Simulation summary

IrO2 (iridium oxide), slab cut parallel to the (100) plane, approximately 11 Å thick, with Se on the outermost O sites
functional: DFT (PBE)
average DOS within approximately ±0.2 eV of the Fermi level: 0.686 states/eV per atom

Mg3Zn2O5 in C2/m, #12, neutral v(O) center (next to 3 Mg and 3 Zn), 30-atom cell, μi = μi(pure element)
functional: DFT (PBE)
defect formation enthalpy ΔHf: 4.83 eV

MgRh2O4 in I41/amd, #141
functional: HSE06 hybrid DFT
calculated max. energy gap near EF: 3.104 eV
calculated electronic gap between occupied and empty levels: 3.104 eV

FeCo3, slab cut parallel to the (001) plane, parent-cubic {111} orientation, thickness of about 8 Å, with replacement of the outermost iron by copper
functional: rSCAN
E_vac − EF: 4.99 eV

Sc3In2N5(100) in C2/m, #12, 4.7 Å thick film
functional: PET-OMat-S+D3(BJ) (machine-learned potential)
surface energy per unit area: 3.16 J/m²

Cu3In2GaS3Se3 in P31m, #157
functional: r2SCAN meta-GGA
average DOS within approximately ±0.4 eV of the Fermi level: 0.182 states/eV per atom

CuO (cupric oxide) in P42/mmc, #131, neutral v(O) center, 32-atom supercell, O-rich conditions
functional: SevenNet-0 (machine-learned potential)
defect formation enthalpy ΔHf: 1.74 eV

Mo (molybdenum), slab cut parallel to the (111) plane, approximately 13 Å thick, with Au on the outermost Mo sites
functional: DFT (PBEsol)
average DOS within approximately ±0.2 eV of the Fermi level: 0.699 states/eV per atom

HfW2ZrSi4 in Pm
functional: r2SCAN meta-GGA
average DOS within approximately ±0.4 eV of the Fermi level: 0.458 states/eV per atom

Hf5Zr in P-6m2, #187, W(Hf) center (site 2 of 3), 1 of 20 replaced
functional: DFT (PBEsol)
cell length a: 3.141 angstrom
length of lattice vector c: 15.05 angstrom
average nearest-neighbor distance at the 12-coordinate dopant site: 3.082 angstrom
relative change in mean atomic volume: -1.446 %

cubic perovskite KMgF3 in Pm-3m, Cu substituting for Mg, 1 in 7
functional: DFT (PBE)
total spin moment ms of the cell: 1 μ_B
largest on-site spin moment: 0.760 μ_B

rock-salt InN in Fm-3m, neutral In vacancy, 32-atom cell, N-rich
functional: DFT (PBE)
defect formation enthalpy ΔHf: 4.13 eV

Al4PAs3 in Cm, #8, neutral P(As) center (site 2 of 4), 32-atom cell, μi = μi(pure element)
functional: DFT (PBE)
defect formation enthalpy ΔHf: -0.24 eV

beta-silicon nitride(0001) in P63/m, #176, 5.9 Å thick film
functional: DFT (PBE)
IP: 6.15 eV

Zn2SnSiN4 in Pc, #7
functional: DFT (PBEsol)
mean bond length at the Sn site for 4-fold coordination: 2.035 angstrom

Cs2LiInCl4 in P4mm, Se substituting for Cl (next to 1 Li), 1 in 16
functional: DFT (PBEsol)
substitutional energy: 3.46 eV

In3GaSe3S in P3m1, #156
functional: PBE+D3(BJ)
cell length a: 3.925 angstrom
length of lattice vector c: 16.31 angstrom
mass per unit volume: 5.212 g/cm^3
average nearest-neighbor distance ⟨dNN⟩: 2.586 angstrom
mean bond length at the S site for 3-fold coordination: 2.545 angstrom

GeSi2N4 in Pm, #6, Al(Ge) center (site 2 of 2), 1 of 4 replaced
functional: DFT (PBEsol)
cell length a: 7.763 angstrom
lattice constant b: 2.964 angstrom
length of lattice vector c: 7.769 angstrom
average nearest-neighbor distance at the 4-coordinate dopant site: 1.818 angstrom
relative change in mean atomic volume: 0.241 %

wurtzite cadmium sulfide(10-10), 10.7 Å thick film
functional: DFT-LDA
remark: doubtful: it includes the strain energy of another functional's geometry
surface energy per unit area: 0.47 J/m²

AlAs (aluminum arsenide), (110) surface plane, 8.0 Å thick film
functional: HSE06@PBE
calculated band-gap energy: 1.86 eV
experimental value: bulk AlAs (F-43m): band gap 2.16 eV (298 K)

MoSeTe in P-3m1, #164
functional: PBE+D3(BJ)
cell length a: 3.386 angstrom
length of lattice vector c: 13.23 angstrom
mass per unit volume: 7.645 g/cm^3
average nearest-neighbor distance ⟨dNN⟩: 2.596 angstrom
mean layer spacing: 6.617 angstrom

TiAlO3 in R3c, #161
functional: MACE-MPA-0 (machine-learned potential)
average volume per atom: 9.6 Å3/atom

YInAlGaO6 in R3, #146
functional: r2SCAN meta-GGA
hole conductivity effective mass (directional harmonic mean): 2.233 mₑ
modulus of rigidity (Hill average): 90.20 GPa
E_Hill: 230.2 GPa
elastic constant C11: 360.4 GPa
elastic constant C12: 166.7 GPa
elastic constant C13: 89.41 GPa

ZnTe (zinc telluride), (110) surface plane, 4.4 Å thick film
functional: r2SCAN meta-GGA
IP: 5.62 eV
experimental value: ionisation energy 5.76 eV ((110) face)